Calculated properties

Task: estimate the PBE result for anti-NiAs-type NbN (at 10 GPa).
Answer: electronic density of states near the Fermi level (within about 0.2 eV) 0.197 states/eV per atom, average electron speed at the Fermi level 4.707 10⁵ m/s, direction-averaged ω<sub>p</sub> 3.426 eV, free-carrier plasma energy in the ab plane 3.196 eV, intraband plasma energy for polarisation parallel to the c axis 3.843 eV and ⟨ρλ⟩ (orientational average) 21.16 10⁻¹⁶ Ω m²
Experimentally, NbN (Fm-3m) has a plasma energy of 8.89 eV (film, Drude-Lorentz fit to a published dielectric function), a plasma energy of 10.6 eV (film, ellipsometry) and a plasma energy of 9.15 eV (film, Drude-Lorentz fit to a published dielectric function).

Q: What does PBEsol give for rocksalt ScBi (#225) (-0.5% uniaxial strain along [111])?
A: The lowest zone-centre optic mode frequency (negative when imaginary) is 196.7 cm⁻¹.

Task: estimate the PBEsol result for ordered Na<sub>0.5</sub>Li<sub>0.5</sub>O (#156) (remark: doubtful).
Answer: directional harmonic mean hole mass ⟨1/m<sub>h</sub>*⟩⁻¹ 2.316 m0

Q: What does PBE+D3(BJ) give for LuPO<sub>4</sub> (#14) (remark: doubtful: it includes the strain energy of another functional's geometry)?
A: The total-energy difference E − E_P6222 is -24.64 meV/atom.